Computed values

With PBEsol, we obtain for orthorhombic perovskite OsNaO₃ an average volume per atom of 10.8 Å³ per atom.

With r²SCAN-L, we obtain for Hg₃Tl₂S₄ (space group C2/c) a unit-cell edge length a of 11.852 Å, a cell parameter along the b axis of 6.776 Å, a lattice parameter c of 13.427 Å and a unit-cell angle β of 113.55 degrees.

Calculations on calcite-type VBO3 (space group R-3c) with MS2 yield an average volume per atom of 9.0 Å³ per atom. Experiment gives it a volume of 8.64 Å³/atom (diffraction).

With OFR2, we obtain for CsCl-type IrZr a site-resolved spin magnetic moment of Ir of 0.00 μB.

With PBE0, we obtain for O3-VLiO₂ a Debye temp. of 699 K.

Calculations on gamma-CsPbI3 (space group Pnma) with r²SCANh yield a formation energy from the elements of -1.22 eV/atom. Experimentally, it has a formation enthalpy of -538.9 kJ/mol, or -1.117 eV/atom (solution calorimetry in DMSO).

Calculations on TiCaSiO₅ (space group C2/c) with r2SCAN yield a calculated electronic band gap of 3.47 eV.

Calculations on alpha-Sr with revPBE+D3 yield a unit-cell edge length a of 5.953 Å. Measurements on it find a = 6.087 Å (293 K).

Calculations on beta-MgMoO4 (space group C2/m) with rev-vdW-DF2 yield a unit-cell edge length a of 10.335 Å, a cell parameter along the b axis of 9.330 Å, a lattice parameter c of 7.069 Å and a unit-cell angle β of 106.91 degrees.

Calculations on hexagonal close-packed Lu with optB86b-vdW yield a unit-cell edge length a of 3.461 Å and a lattice parameter c of 5.377 Å. As measured, it has a = 3.5, c = 5.55 Å (cph).

With revPBE, we obtain for A15 V₃Si (space group Pm3̄n) a formation energy from the elements of -0.45 eV/atom. Measurements on it find a formation enthalpy of -185.6 kJ/mol (powder, calorimetry).

Calculations on Pb₂Nb₂O₁₅Se₄ (space group C2/c) (r2SCAN-optimized structure) with G0W0@HSE06 yield a calculated minimum direct energy gap of 4.95 eV.